Calculated properties

In experiments on BaGe2 (Pnma), the band gap is 1.0 eV (orthorhombic). Within HSE06, BaGe2 [Pnma] is found to have a calculated band gap of 0.98 eV. As measured, ZnV2O6 (C2/m) has a band gap of 2.09 eV (powder, diffuse reflectance). ZnV2O6 [C2/m] was studied in HSE06, where its calculated band gap equals 4.15 eV.